Computed values

TASK gives trigonal ordered GaTe$_{0.5}$Se$_{0.5}$ (P$\bar{3}$m1) (remark: doubtful: the result may owe much to the strain of another method's geometry) a calculated minimum direct energy gap of 1.186 eV. In experiments on GaTe0.5Se0.5 (alloy, monoclinic, C2/m), the band gap is 1.8 eV (nanostructure, photoluminescence).
PET-MAD-S 1.6+D3(BJ) (machine-learned potential) gives monoclinic auric chloride (P2$_{1}$/c) a volume per atom of 25.6 Å3/atom. Experimentally, it has a volume of 26.81 Å³/atom (diffraction).